Ru$_2$CoNiAl$_4$ (space group Cmmm, orthorhombic) / r2SCAN meta-GGA / distance from Al to its farthest first-shell neighbor: 3.008 angstrom
niobium(V) oxide (Nb$_2$O$_5$) (space group I4/mmm, tetragonal) / PBE0@PBE / calculated band gap: 3.58 eV [experiment: Nb2O5 (phase not stated): band gap = 3.4 eV (approximate)]
HfTi$_3$C$_3$N (space group R3m, rhombohedral), -1.5% biaxial strain in the (0001) plane, other dimensions held / DFT (PBEsol) / mean NN distance: 2.139 angstrom / shortest Hf nearest-neighbour distance: 2.190 angstrom / distance from Hf to its farthest first-shell neighbor: 2.219 angstrom
hexagonal-diamond germanium / DFT (PBEsol) / V/N: 22.8 Å³ per atom [experiment: Ge (Fd-3m): volume = 22.63 Å³/atom (298 K, diffraction)]